DFT results

Calculations on Pb2ZrTaO6 (lead zirconium tantalum oxide) in P4/mmm, No. 123 (ε_biax = -1.5% in the (001) plane) with DFT-PBEsol yield a volume of 13.4 A^3/atom. With DFT-r2SCAN, we obtain for Mn5NiSnGe (manganese nickel tin germanide) in Amm2, No. 38 a near-Fermi-level density of states (DOS, window half-width ≈ 0.2 eV) of 0.727 states/eV per atom, a spin polarization near the Fermi level of -34.32 % and a maximum local spin moment of 3.265 μB. Calculations on F3 Hg3 N1 in Pm-3m, No. 221 with PET-MAD-S 1.6 (machine-learned potential) yield a bulk modulus K of 95 GPa. Calculations on ZnCdGaAl3O8 in R3m (+1.5% biaxial strain in the (0001) plane) with MACE-MPA-0 (machine-learned potential) yield a volume of 10.8 A^3/atom. Calculations on K4PtNiH4 (potassium platinum nickel hydride) in P4/mmm, No. 123 (uniaxial strain ε = -2% along [110]) with B3LYP yield a calculated direct gap E_g,dir of 1.468 eV. With DFT-PBEsol, we obtain for In3AlO6 in R3 (remark: doubtful: it includes the strain energy of another functional's geometry) a ΔH_f of -1.95 eV/atom. Calculations on ordered Hg0.25Zn0.75Te in P3m1, No. 156 with PET-OMAD-S (machine-learned potential) yield an elastic stiffness constant C44 of 16.00 GPa, a Poisson's ratio (Voigt–Reuss–Hill average) of 0.322, a polycrystalline longitudinal sound velocity of 3.325 km s⁻¹, a transverse sound velocity v_t of the polycrystalline aggregate of 1.704 km s⁻¹ and a Θ_D (elastic) of 183.7 K. Calculations on rock-salt titanium(IV) carbide in Fm-3m, No. 225 with DFT-PBE yield a crystal density of 4.885 g/cm^3, a nearest-neighbor distance averaged over all atoms of 2.167 Å, a cell parameter a of 4.334 Å and a ⟨d_NN⟩ (Ti site, 6-fold coordination) of 2.167 Å. When TiC (Fm-3m) is measured, the density is 4.9 g/cm³ (fibre) and a = 4.329 Å (face-centred cubic). With MACE-MPA-0 (machine-learned potential), we obtain for ordered Zn0.5Cd0.5Fe2O4 in F-43m, No. 216 (remark: not the ground state; without LO-TO splitting) a highest-frequency Γ mode without LO–TO splitting of 614 cm-1. With SevenNet-0 (machine-learned potential), we obtain for ordered W0.5Mo0.5 in Cmme, No. 67 (ε_biax = -1.6% in the (001) plane) a wavenumber of the lowest-lying optical phonon at the Brillouin zone centre (negative if imaginary) of 59.32 cm-1. Calculations on intermetallic Nb2Cu in P4/mmm, No. 123 with PW91 yield a ΔH_f of 0.66 eV/atom. Calculations on C1 Ge1 Si2 in P3m1, No. 156 (uniaxial strain ε = +1.5% along [1-100]) with CHGNet 0.3.0 (machine-learned potential) yield a strain energy of 0.657 meV atom⁻¹ and a uniaxial tensile stress (negative in compression) of 0.974 GPa. Calculations on VNb2TaO8 (vanadium niobium tantalum oxide) in P2/m, No. 10 (ε_biax = -1% in the (100) plane) with DFT-PBE (remark: doubtful) yield a b of 2.967 Å, a shortest Nb–X distance (X in the first shell) of 1.900 Å and a maximum first-shell bond length around niobium of 2.204 Å. Calculations on intermetallic LiZrNbCu in Pmm2, No. 25 with DFT-PBE yield a volume of 16.6 A^3/atom. Calculations on FeAsO4 (iron(III) arsenate) in Cmcm, No. 63 with DFT-r2SCAN yield a net magnetization of 0.83 μ_B/atom. Calculations on H1 In1 O2 in Pmn21, No. 31 (ε_biax = -1.2% in the (001) plane) with PET-OMat-S (machine-learned potential) yield a volume of 10.3 A^3/atom. In experiments on unstrained H1 In1 O2 (Pmn21), the volume is 9.80 Å³/atom (diffraction). Calculations on B2 LuIr (ε_biax = +1% in the (001) plane) with DFT-r2SCAN yield a calculated band gap E_g of 0.00 eV. With DFT-PBE, we obtain for Be1 P2 Si1 in P-6m2, No. 187 a near-Fermi-level density of states (DOS, window half-width ≈ 0.2 eV) of 0.460 states/eV per atom and an average Fermi velocity of 6.475 10⁵ m/s. Calculations on ordered In0.5Ga0.5As in P3m1, No. 156 with PET-OMat-S (machine-learned potential) (remark: without LO-TO splitting) yield a highest-frequency Γ mode without LO–TO splitting of 229 cm-1. With DFT (LDA), we obtain for In4GaAlAs6 in P3m1 (+2.4% biaxial strain in the (0001) plane) a cell parameter a of 4.274 Å, a unit-cell parameter c of 20.17 Å, a crystal density of 5.234 g/cm^3, a nearest-neighbor distance averaged over all atoms of 2.544 Å, a shortest Al–X distance (X in the first shell) of 2.440 Å and a maximum first-shell bond length around aluminum of 2.557 Å. With PW91, we obtain for MgCdCoO3 (magnesium cadmium cobalt oxide) in P3m1, No. 156 a near-Fermi-level density of states (DOS, window half-width ≈ 0.4 eV) of 0.365 states/eV per atom, a spin polarization near the Fermi level of -86.73 % and a maximum local spin moment of 2.604 μB. With MACE-MPA-0 (machine-learned potential), we obtain for C1 Li4 O1 Se6 in P31m, No. 157 (remark: doubtful: it relaxed to a cell whose proportions differ from the given one's by over 8%) a ΔH_f of -0.43 eV/atom. Calculations on Sc2Y2AlN5 (scandium yttrium aluminum nitride) in R3m, No. 160 with DFT-PBE yield a volume of 12.2 A^3/atom. Calculations on rock-salt scandium(III) nitride with vdW-DF-cx yield a volume of 11.3 A^3/atom. In experiments on it, the volume is 11.46 Å³/atom (diffraction). With DFT (LDA), we obtain for MgZn2O3 (magnesium zinc oxide) in Cm, No. 8 (+2.4% axial strain along [100] at fixed cross-section) a calculated direct gap E_g,dir of 1.246 eV. In the lab, MgZn2O3 (alloy, P63mc) shows a band gap of 3.99 eV (film, optical transmission). With DFT-r2SCAN, we obtain for RhCuAl2 in P4/mmm a volume of 13.2 A^3/atom. With PBE+D3(BJ), we obtain for TiMoS4 in P-6m2 a volume of 17.7 A^3/atom. With PET-OMat-S (machine-learned potential), we obtain for Hf2VWMn4 in R-3m a bulk modulus K of 192 GPa. Calculations on K3Ta2NbO9 (potassium tantalum niobium oxide) in P4/mmm, No. 123 with DFT-r2SCAN yield a wavenumber of the lowest-lying optical phonon at the Brillouin zone centre (negative if imaginary) of -186.7 cm-1. Calculations on HfTiCr2N4 in P2/m with optB88-vdW yield a volume of 9.8 A^3/atom. With revPBE+SOC, we obtain for dhcp palladium (ε_biax = +3% in the (0001) plane) a near-Fermi-level density of states (DOS, window half-width ≈ 0.2 eV) of 2.226 states/eV per atom. Calculations on ordered Ge0.125Si0.875 in R3m, No. 160 (uniaxial strain ε = +1.5% along [0001]) with DFT-PBEsol yield a hole eff. mass (directional harmonic avg.) of 0.198 m_e, a strain energy of 2.422 meV atom⁻¹ and a uniaxial tensile stress (negative in compression) of 2.564 GPa.